Computed values

Task: estimate the r2SCAN result for a neutral As vacancy (site 1 of 2) in In2Al3As4Sb (space group I-4m2) (30-atom cell).
Answer: calculated widest gap near the Fermi level 0.769 eV and calculated gap between filled and empty levels 0.000 eV

Q: What does r2SCAN give for neutral antisite Hg on the I sublattice (HgI) in copper mercury iodide (space group P4̄2m) (simulation box of 28 atoms)?
A: The calculated widest gap near the Fermi level is 0.453 eV and the calculated gap between filled and empty levels is 0.000 eV.
In the lab, Cu2HgI4 (I-42m) shows a band gap of 1.96 eV (film, optical measurement).

Task: estimate the DD-r²SCANH result for Sc3In2Al3N8 (space group R3m).
Answer: calculated widest gap near the Fermi level 2.104 eV and calculated gap between filled and empty levels 2.104 eV

Q: What does HSE06 give for a neutral Te monovacancy (v_Te) (site 2 of 8) in W₂MoVTe₈ (space group P3m1) (simulation box of 36 atoms)?
A: The calculated widest gap near the Fermi level is 0.555 eV, the calculated gap between filled and empty levels is 0.555 eV, the net spin moment of the cell is 5 μB and the largest spin moment on one atom is 2.162 μB.

Q: What does HSE06 give for a neutral O monovacancy (VO) (site 1 of 4) in KSO₄ (space group P1̄) (simulation box of 24 atoms)?
A: The calculated widest gap near the Fermi level is 5.887 eV and the calculated gap between filled and empty levels is 5.887 eV.

Q: What does HSE12 give for Al2In13Ga9Se24 (space group P31m) (middle pair)?
A: The calculated widest gap near the Fermi level is 1.581 eV and the calculated gap between filled and empty levels is 1.581 eV.

Q: What does HSE06 give for K₄Cu₂SbBi (space group Amm2)?
A: The calculated widest gap near the Fermi level is 1.411 eV and the calculated gap between filled and empty levels is 1.411 eV.

Q: What does r²SCANh give for Rb₂AgCuBr₄Cl₂ (space group I4/mmm)?
A: The calculated widest gap near the Fermi level is 2.554 eV.

Task: estimate the sX-LDA result for ordered Mg₀.₆₂₅Zn₀.₃₇₅O (space group Pm).
Answer: calculated widest gap near the Fermi level 4.582 eV and calculated gap between filled and empty levels 4.582 eV

Q: What does DD-r²SCANH give for Sr4SSe3 (space group P2/c)?
A: The calculated widest gap near the Fermi level is 3.918 eV and the calculated gap between filled and empty levels is 3.918 eV.

Task: estimate the DD-RSH-CAM result for SrTa₄O₁₁ (space group P6₃22).
Answer: calculated widest gap near the Fermi level 6.114 eV and calculated gap between filled and empty levels 6.114 eV

Task: estimate the HSE06 result for a sheet of TiSn₄S₅Se₅.
Answer: calculated widest gap near the Fermi level 0.995 eV and calculated gap between filled and empty levels 0.995 eV

Q: What does DSH give for a neutral Ac vacancy in Ac2O3 (space group P-3m1) (30-atom cell)?
A: The calculated widest gap near the Fermi level is 3.530 eV, the calculated gap between filled and empty levels is 1.059 eV, the net spin moment of the cell is 3 μB and the largest spin moment on one atom is 0.864 μB.

Task: estimate the HSEsol result for a neutral Se vacancy in Sb2S2Se (space group C2/m) (30-atom cell).
Answer: calculated widest gap near the Fermi level 1.011 eV and calculated gap between filled and empty levels 1.011 eV
When Sb2S2Se (alloy, Pnma) is measured, the band gap is 1.42 eV (film, optical transmission).

Task: estimate the RS-DDH result for Cd substituting for Au in Rb4Au2SbBi (space group Amm2) (1 in 8) (remark: doubtful: the k-mesh, or the interpolation on it, may be too coarse).
Answer: calculated widest gap near the Fermi level 0.901 eV

Q: What does HISS give for aluminum tetraoxycarbide (space group Cmc2₁)?
A: The calculated widest gap near the Fermi level is 5.864 eV and the calculated gap between filled and empty levels is 5.864 eV.

Task: estimate the CAM-B3LYP+SOC result for Cd2HgTe3 (space group Cm).
Answer: calculated widest gap near the Fermi level 3.138 eV and calculated gap between filled and empty levels 3.138 eV

Task: estimate the HSE06 result for a neutral Sr monovacancy (VSr) (11-fold site) in Sr₂Mg₂Sb₃ (space group P1̄) (simulation box of 28 atoms).
Answer: calculated widest gap near the Fermi level 0.618 eV and calculated gap between filled and empty levels 0.000 eV

Task: estimate the HSE06 result for a P atom occupying an O lattice site (PO) (4-fold site) in M-type lutetium tantalate (doped with 3.12% phosphorus).
Answer: calculated widest gap near the Fermi level 1.757 eV, calculated gap between filled and empty levels 1.744 eV, net spin moment of the cell 1 μB and largest spin moment on one atom 0.432 μB

Task: estimate the DD-RSH-CAM result for Ba₂UNiO₆ (space group Fm3̄m).
Answer: calculated widest gap near the Fermi level 4.195 eV, calculated gap between filled and empty levels 4.195 eV and largest spin moment on one atom 1.812 μB

Task: estimate the HSE06 result for a S atom occupying a P lattice site (SP) in Cd₂GeSiP₄ (space group I4̄) (1 out of 20).
Answer: calculated widest gap near the Fermi level 1.552 eV and calculated gap between filled and empty levels 0.000 eV

Task: estimate the GW (G0W0 from r²SCAN) result for Cd₄Zn₄SSe₇ (space group Pm).
Answer: calculated widest gap near the Fermi level 1.755 eV and calculated gap between filled and empty levels 1.755 eV

Q: What does HSE06 give for a Sn atom occupying a P lattice site (SnP) (site 6 of 6) in In₄Ga₃P₆As (space group Imm2) (1 out of 12)?
A: The calculated widest gap near the Fermi level is 0.507 eV and the calculated gap between filled and empty levels is 0.000 eV.

Task: estimate the r²SCAN+D3(BJ) result for a Sb atom occupying a Bi lattice site (SbBi) in MgBi₂O₆ (space group P4₂/mnm) (doped with 25% antimony) (remark: doubtful).
Answer: calculated widest gap near the Fermi level 1.101 eV
Experimentally, undoped MgBi2O6 (P42/mnm) has a band gap of 1.8 eV (powder, optical band gap).